Computed values

* CoLaGe3 in I4mm, No. 107: AM05 speed of sound for longitudinal waves 4.98 km s⁻¹, transverse sound velocity 2.84 km s⁻¹, Debye temperature θ_D 359 K
* berthierite (FeSb2S4) in Pnma: LDA formation energy per atom -0.3 eV atom⁻¹ [experimental value: formation enthalpy = -256.2 kJ/mol (298.15 K, critical compilation of equilibrium and calorimetric data)]
* CdCeCsSe3 in Cmcm, No. 63: r2SCAN+rVV10 (remark: in its own antiferromagnetic order) net spin moment 0.0 μ_B/atom
* Ga3SmK3B12S12I in P6322, No. 182: r2SCAN0 (remark: 4f levels left out) calculated minimum direct band gap 4.32 eV [experimental value: optical gap = 2.35 eV (diffuse reflectance)]